DFT results

TlAgHg₂S₄ (space group Pmn2₁) by HSE06 => calculated E_g^dir 0.47 eV, bandgap calculated with spin–orbit coupling (SOC) 0.46 eV
smirnite (Bi₂O₂(TeO₃)) by HSE06 => calculated E_g^dir 3.14 eV [experimental value: band gap 3.21 eV]
wurtzite ZnTe (space group P63mc) by HSE06 => calculated E_g^dir 2.35 eV [experimental value: ZnTe (P63mc): band gap 2.3 eV (nanostructure, micro-photoluminescence of single nanowires at room temperature)]
CaIn(OH)S2 (space group R-3m) by HSE06+D3 => calculated E_g^dir 2.97 eV, bandgap calculated with spin–orbit coupling (SOC) 2.93 eV, theoretical density 3.83 g cm⁻³, signed distance to the hull of all other phases (positive above) 47 meV/atom
wolframite-type ScTaO4 (space group P2/c) by r2SCAN => calculated E_g^dir 4.66 eV
KCu2NbS4 (space group Ama2) by HSE06 => calculated E_g^dir 2.76 eV
cubic hafnium vanadate (space group Pa3̄) by HSE06 => calculated E_g^dir 4.17 eV, bandgap calculated with spin–orbit coupling (SOC) 4.14 eV
ZnGaAl₂SiN₅ (space group P2₁) by HSE06 => calculated E_g^dir 4.64 eV, bandgap calculated with spin–orbit coupling (SOC) 4.61 eV, signed distance to the hull of all other phases (positive above) 15 meV/atom
LiAlGe (space group F4̄3m) by HSE06 => calculated E_g^dir 2.15 eV, bandgap calculated with spin–orbit coupling (SOC) 0.34 eV
Mg₃Be₂Mo₂N₆ (space group P3̄m1) by HSE06 => calculated E_g^dir 2.59 eV, bandgap calculated with spin–orbit coupling (SOC) 1.33 eV
Ni2Fe3RhO8 (space group C2/m) by r2SCAN+U => calculated E_g^dir 1.66 eV, bandgap calculated with spin–orbit coupling (SOC) 1.49 eV
W₂MoSe₃S₃ (space group Cmc2₁) by HSE06 => calculated E_g^dir 1.51 eV
W7S30 (space group P1) by HSE06+D3 => calculated E_g^dir 2.54 eV, bandgap calculated with spin–orbit coupling (SOC) 2.24 eV
MnReO5 (space group I-4) by r2SCAN => calculated E_g^dir 1.08 eV
CdGa₄O₇ (space group C2/c) by HSE06 => calculated E_g^dir 3.81 eV, bandgap calculated with spin–orbit coupling (SOC) 3.81 eV
K4Pd3S2 (space group P-3m1) by HSE06 => calculated E_g^dir 0.32 eV, bandgap calculated with spin–orbit coupling (SOC) 0.32 eV
BaCHF₂ (space group P3̄) by HSE06 => calculated E_g^dir 4.94 eV, bandgap calculated with spin–orbit coupling (SOC) 4.94 eV
Cu3TaPdTe4 (space group P-43m) by HSE06 => calculated E_g^dir 1.80 eV
Sc₂HfO₅ (space group Cmcm) by HSE06 => calculated E_g^dir 6.69 eV
Lu₆Mg₃O₂N₂Se₆F₂ (space group P1̄) by HSE06 => calculated E_g^dir 3.28 eV
Hf3CoIrCuInSb2 (space group P3m1) by HSE06 => calculated E_g^dir 1.40 eV, bandgap calculated with spin–orbit coupling (SOC) 0.99 eV
ordered Mg₀.₂₅Cd₀.₇₅Te (space group I4̄2m) by HSEsol => calculated E_g^dir 1.94 eV, bandgap calculated with spin–orbit coupling (SOC) 1.64 eV, theoretical density 5.35 g cm⁻³, signed distance to the hull of all other phases (positive above) 2 meV/atom
cadmium chloride hydroxide (Cd(OH)Cl) (space group P3̄m1) by HSE06 => calculated E_g^dir 3.46 eV, bandgap calculated with spin–orbit coupling (SOC) 3.43 eV
Lu3V7WSiO24 (space group P1) by HSE06 => calculated E_g^dir 2.61 eV, theoretical density 5.98 g cm⁻³, signed distance to the hull of all other phases (positive above) 103 meV/atom